compound & symmetry & system & method & remark & result & experiment \\
\hline
TiSi2O6 & C2 & -1% biaxial strain in the (100) plane & PBEsol & - & lattice constant a 9.428 Å; cell parameter along the b axis 4.915 Å; c-axis lattice parameter 5.630 Å; calculated density 2.547 g/cm3; average nearest-neighbour interatomic distance 1.646 Å; shortest O nearest-neighbour distance 1.625 Å & - \\
Si$_2$CN$_4$ & Aea2 & - & PBEsol & - & lattice constant a 5.508 Å; cell parameter along the b axis 14.01 Å; c-axis lattice parameter 4.874 Å; calculated density 2.194 g/cm3; average nearest-neighbour interatomic distance 1.498 Å; shortest Si nearest-neighbour distance 1.699 Å & a = 5.44, b = 13.58, c = 4.81 Å (powder, diffraction, on the paper's own axes) \\
MoSi2-type TaNi$_2$ & - & under 15 GPa & PBEsol & - & lattice constant a 3.073 Å; c-axis lattice parameter 7.669 Å; calculated density 13.68 g/cm3; average nearest-neighbour interatomic distance 2.516 Å; shortest Ta nearest-neighbour distance 2.526 Å; largest Ta–ligand distance in the first coordination shell 2.546 Å & TaNi2 (I4/mmm) at ambient pressure: a = 3.154, c = 7.905 Å (diffraction) \\
NiAs-type IrSn & P63/mmc & - & PBE & - & lattice constant a 4.035 Å; c-axis lattice parameter 5.656 Å; calculated density 12.95 g/cm3; average nearest-neighbour interatomic distance 2.725 Å; shortest Sn nearest-neighbour distance 2.725 Å; largest Sn–ligand distance in the first coordination shell 2.725 Å & a = 3.988, c = 5.567 Å (NiAs type, 298 K) \\
SnGeSi$_2$O$_8$ & Cmm2 & -1% axial strain in the [100] direction & PBE & - & lattice constant a 6.143 Å; cell parameter along the b axis 6.341 Å; c-axis lattice parameter 5.829 Å; calculated density 5.492 g/cm3; average nearest-neighbour interatomic distance 1.828 Å; shortest Si nearest-neighbour distance 1.778 Å & - \\
SrPbGe$_2$O$_6$ & P4/mmm & +2.25% axial strain in the [001] direction & PBEsol & - & lattice constant a 5.368 Å; c-axis lattice parameter 3.910 Å; calculated density 7.899 g/cm3; average nearest-neighbour interatomic distance 2.067 Å; shortest Sr nearest-neighbour distance 2.684 Å; largest Sr–ligand distance in the first coordination shell 2.705 Å & - \\
Ga$_3$AlN$_3$P & P3m1 & - & PBEsol & - & lattice constant a 3.308 Å; c-axis lattice parameter 21.95 Å; calculated density 4.935 g/cm3; average nearest-neighbour interatomic distance 1.980 Å; shortest Ga nearest-neighbour distance 1.948 Å; largest Ga–ligand distance in the first coordination shell 2.207 Å & - \\
L12 ScIn$_3$ & - & - & PBE & - & lattice constant a 4.523 Å; calculated density 6.990 g/cm3; average nearest-neighbour interatomic distance 3.198 Å & a = 4.477 Å (Cu3Au type) \\
NdNi2Sb2 & P4/nmm & - & PBE & - & lattice constant a 4.475 Å; c-axis lattice parameter 10.01 Å & - \\
Sc3AlN4 & Cmmm & - & PBE & - & lattice constant a 6.233 Å; cell parameter along the b axis 8.892 Å; c-axis lattice parameter 3.127 Å; calculated density 4.176 g/cm3; average nearest-neighbour interatomic distance 2.187 Å & - \\
Li$_4$Co$_3$OF$_8$ & Cm & (100) biaxial strain, ε = -1% & r2SCAN & - & lattice constant a 9.665 Å; cell parameter along the b axis 2.792 Å; c-axis lattice parameter 11.18 Å; calculated density 4.186 g/cm3; average nearest-neighbour interatomic distance 1.982 Å; shortest F nearest-neighbour distance 1.924 Å & - \\
W2IrAg & Pmm2 & - & PBE & - & lattice constant a 2.784 Å; cell parameter along the b axis 4.534 Å; c-axis lattice parameter 4.967 Å; calculated density 17.69 g/cm3; average nearest-neighbour interatomic distance 2.780 Å; shortest Ir nearest-neighbour distance 2.784 Å & - \\
tetragonal BiOCl & P4/nmm & under 2 GPa & PBE+D3(BJ) & - & lattice constant a 3.890 Å; c-axis lattice parameter 7.159 Å; calculated density 7.985 g/cm3; average nearest-neighbour interatomic distance 2.562 Å; shortest O nearest-neighbour distance 2.322 Å; largest O–ligand distance in the first coordination shell 2.322 Å & BiOCl (P4/nmm) at ambient pressure: a = 3.887, c = 7.354 Å (single crystal, single-crystal X-ray diffraction); BiOCl (tetragonal, P4/nmm) at ambient pressure: density 7.72 g/cm³ (298 K) \\
Mn$_{23}$B$_3$C$_3$ & R3m & - & PBE & - & lattice constant a 7.379 Å; c-axis lattice parameter 18.07 Å & - \\
AuInSSe & P3m1 & - & PBE+D3(BJ) & - & lattice constant a 4.264 Å; c-axis lattice parameter 6.725 Å; calculated density 6.631 g/cm3; average nearest-neighbour interatomic distance 2.556 Å & - \\
GeSiO4 & F-43m & - & PBEsol & doubtful & lattice constant a 7.684 Å; Ge-site bond length averaged over the 4 nearest neighbours 1.716 Å & - \\